First-principles data

When the barium molybdenum oxide Ba2MoO4 in I4/mmm, No. 139 is calculated with DFT (r2SCAN), the V/N is 15.5 Å³/atom.

We ran mBEEF on WAlO4 in Cmmm (+3.6% biaxial strain in the (010) plane) and found that its computed VBM–CBM gap is 0.00 eV.

When the calcium zirconium selenide Ca6ZrSe8 in Fm-3m, No. 225 is calculated with DFT (PBEsol), the ε(0) is 13.8.

We ran rMS-RPBEl on Mg3Ca intermetallic in Pm-3m, No. 221 (with the lattice vectors of Mg3Y) and found that its near-Fermi-level density of states (DOS, window half-width ≈ 0.2 eV) is 0.586 states/eV per atom.

When Al3PSb2 in Pmm2, No. 25 is calculated with DFT (r2SCAN), the formation enthalpy is -0.37 eV/atom.

When GeSi4C4Sn in P3m1, No. 156 is calculated with DFT (LDA), the V/N is 12.8 Å³/atom.

We ran r2SCAN+SOC on the hafnium zirconium tantalum nitride HfZr3Ta4N4 in I4mm, No. 107 and found that its formation enthalpy is -1.26 eV/atom.

When Nb2W3Ta4 intermetallic in P-3m1, No. 164 is calculated with r2SCAN+SOC, the near-Fermi-level density of states (DOS, window half-width ≈ 0.2 eV) is 0.917 states/eV per atom.

When the indium aluminum phosphide InAlP2 in P3m1, No. 156 is calculated with DFT (LDA), the V/N is 22.3 Å³/atom.

When Si6SnC2Ge3 in Fmm2, No. 42 is calculated with DFT (r2SCAN), the average bond length from Sn to its 4 closest atoms is 2.606 Å.

We ran HSE06+BSE on rutile titanium dioxide in P42/mnm, No. 136 (strained +5.4% in shear between [110] and [001]) and found that its index of refraction at 589 nm (excitons included) is 2.733. In experiments on unstrained TiO2 (rutile, P42/mnm), the refractive index is 2.903 (at 589 nm, higher of two principal indices).

We ran PET-OMAD-S (machine-learned potential) on CsKSb2SSe3 in P1, No. 1 and found that its B_0 is 12 GPa.

We ran CHGNet 0.3.0 (machine-learned potential) on FeTaF6 in Fm-3m and found that its lowest zone-centre optic mode frequency (negative when imaginary) is -55.23 1/cm.

When Ca2AuCu intermetallic in Fm-3m, No. 225 is calculated with vdW-DF-cx, the V/N is 22.3 Å³/atom.

We ran PET-OMat-S (machine-learned potential) on Sc2ZrZnCu2Al3 in Amm2, No. 38 and found that its lowest zone-centre optic mode frequency (negative when imaginary) is 123.3 1/cm.

We ran DFT (LDA) on NbCu3 in P4/mmm and found that its V/N is 12.5 Å³/atom.

We ran hybrid DFT (HSE06) on lanthanum vanadate in I41/a, No. 88 and found that its V/N is 13.4 Å³/atom. Experimentally, LaVO4 (P21/c) has a volume of 13.90 Å³/atom (293 K, diffraction).

We ran r2SCAN+SOC on the indium gallium aluminum arsenide InGaAl3As5 in Imm2, No. 44 and found that its directionally averaged hole effective mass (harmonic mean) is 0.207 m₀.

We ran hybrid DFT (HSE06) on the sodium lithium beryllium antimonide NaLiBe2Sb2 in P-3m1, No. 164 (with the lattice vectors of NaLiBe2As2) and found that its computed VBM–CBM gap is 0.00 eV.

When CoNi2Cu intermetallic in R-3m, No. 166 is calculated with PET-OMat-S (machine-learned potential), the elastic constant C44 is 67.20 GPa, the VRH Poisson's ratio is 0.304, the longitudinal sound velocity v_l (polycrystalline) is 5.663 km/s, the transverse acoustic velocity v_T in polycrystalline form is 3.004 km/s and the θ_D from elastic constants is 449.2 K.

When Hf4AlP in I422 is calculated with SevenNet-0 (machine-learned potential), the lowest zone-centre optic mode frequency (negative when imaginary) is 74.94 1/cm.

When Cu2GeS2Te in Imm2 (+1% uniaxial strain along [010]) is calculated with SevenNet-l3i5 (machine-learned potential), the V/N is 21.5 Å³/atom.

When the platinum aluminum silicide PtAl4Si in P4/mmm, No. 123 is calculated with DFT (PBEsol), the resistivity–mean free path product in the basal plane is 17.39 10⁻¹⁶ Ω m², the ρλ figure of merit for c-axis transport is 19.36 10⁻¹⁶ Ω m², the VRH Poisson's ratio is 0.302, the longitudinal sound velocity v_l (polycrystalline) is 5.766 km/s, the transverse acoustic velocity v_T in polycrystalline form is 3.070 km/s and the θ_D from elastic constants is 394.5 K.

When Zr3RuAl3Sn2 in P-62m is calculated with MACE-MPA-0 (machine-learned potential), the lowest zone-centre optic mode frequency (negative when imaginary) is 91.71 1/cm.

We ran DFT (PBEsol) on GaAl3N4 in R-3m (-0.75% uniaxial strain along [1-100]) (remark: without LO-TO splitting) and found that its highest-frequency Γ mode without LO–TO splitting is 812 1/cm.

When BaPdInAl2 intermetallic in I4mm, No. 107 is calculated with DFT (r2SCAN), the ρ is 5.719 g/cm³, the mean nearest-neighbour distance is 2.798 Å, the lattice parameter a is 4.556 Å, the unit-cell edge length c is 11.54 Å and the mean bond length between the Al site and its 2 nearest neighbours is 2.554 Å.

We ran DFT (r2SCAN) on the silver indium tin antimonide Ag2InSnSb2 in R3m, No. 160 and found that its lattice parameter a is 4.968 Å, its unit-cell edge length c is 21.66 Å, its ρ is 7.454 g/cm³, its mean nearest-neighbour distance is 2.855 Å, its minimum first-shell coordination distance d_min of Ag is 2.839 Å and its d_max from Ag to its first coordination shell is 2.995 Å.

We ran DFT (PBEsol) on Fe2Ni3Au intermetallic in P4/mmm, No. 123 (with the lattice vectors of Fe2Ni3Cu) (remark: without LO-TO splitting) and found that its highest-frequency Γ mode without LO–TO splitting is 344 1/cm.

When barium hexafluorosilicate in R-3m, No. 166 (+3% [0001] uniaxial strain) is calculated with DFT (PBEsol), the V/N is 13.2 Å³/atom. Measurements on unstrained BaSiF6 (R-3m) find a volume of 13.08 Å³/atom (diffraction).

We ran DFT (r2SCAN) on the tin lead silicide Sn2PbSi in R3m, No. 160 and found that its ρ is 6.021 g/cm³, its mean nearest-neighbour distance is 2.725 Å, its lattice parameter a is 4.479 Å, its unit-cell edge length c is 45.03 Å and its mean bond length between the Pb site and its 4 nearest neighbours is 2.877 Å.

When B4NP2As in Pmm2, No. 25 is calculated with DFT (PBEsol) (remark: without LO-TO splitting), the highest-frequency Γ mode without LO–TO splitting is 865 1/cm.

We ran PET-OMAD-S (machine-learned potential) on the hafnium gallium carbide Hf5Ga2C3 in R-3m, No. 166 (12 GPa) and found that its V/N is 14.2 Å³/atom.